Within HSE06@PBE, monoclinic Si$_4$N$_4$SO in Cm is found to have a theoretical widest gap near the Fermi level of 6.013 eV and a theoretical gap between filled and empty levels of 6.013 eV. cubic Nb$_6$BiSb in Pm$\bar{3}$ was studied in DFT (PBE), where its longitudinal speed of sound in a polycrystal equals 5.203 km/s, its transverse speed of sound in a polycrystal equals 2.752 km/s and its elastic Debye temperature equals 343.4 K. Within DFT (PBE), a (0 0 1)-oriented rutile hafnium oxide surface (film thickness 4.9 Å) is found to have an ionization potential of 4.76 eV. A 2D form of hexagonal boron arsenide in P6$_3$/mmc (2-layer slab) was studied in DFT (PBE), where its electron affinity equals 4.56 eV. a (0001)-oriented ilmenite-type magnesium metastannate surface (film thickness 4.7 Å) was studied in rigid-ion Morse (force field), where its surface energy equals 0.92 J/m2. The (100) surface of SnSb in Pmna (6.0 Å film) was studied in DFT (PBEsol) (remark: doubtful), where its density of states within about 0.2 eV of the Fermi level equals 0.299 states/eV per atom. As measured, undoped WSe2 (2H, P63/mmc) has a band gap of 1.2 eV. A neutral H interstitial in 2H-WSe2 in P63/mmc (24-atom cell) was studied in optB88-vdW, where its theoretical widest gap near the Fermi level equals 0.568 eV and its theoretical gap between filled and empty levels equals 0.000 eV. hexagonal CaCu$_4$Pt in P$\bar{6}$m2 was studied in PET-OMAD-S (machine-learned potential), where its transverse speed of sound in a polycrystal equals 2.351 km/s and its elastic Debye temperature equals 316.6 K. A S substitutional on Te (site 2 of 3) in trigonal bismuth monotelluride in P$\bar{3}$m1 (1-in-18 replacement) was studied in SevenNet-0+D3(BJ) (machine-learned potential), where its substitution energy equals -0.26 eV. rhombohedral ordered Zr$_{0.5}$Ti$_{0.5}$N in R$\bar{3}$m was studied in MACE-MPA-0 (machine-learned potential), where its volume equals 10.9 Å³/atom. Within MACE-MPA-0 (machine-learned potential), cubic TcNi$_3$ in Pm$\bar{3}$m is found to have a shear modulus (Hill average) of 70.32 GPa, a Young's modulus (Hill average) of 188.6 GPa, a highest zone-centre vibration of the computed cell of 188.3 cm⁻¹, an energy of mixing from Tc and Ni in the Fm-3m structure of 138.3 meV/atom, a Poisson's ratio (Hill average) of 0.341 and a longitudinal speed of sound in a polycrystal of 5.532 km/s. rhombohedral ordered PdTe$_{1.25}$S$_{0.75}$ in R3 was studied in PW91 (remark: doubtful: it includes the strain energy of another functional's geometry), where its energy of mixing from PdTe2 and PdS2 in the Pa-3 structure equals 53.43 meV/atom.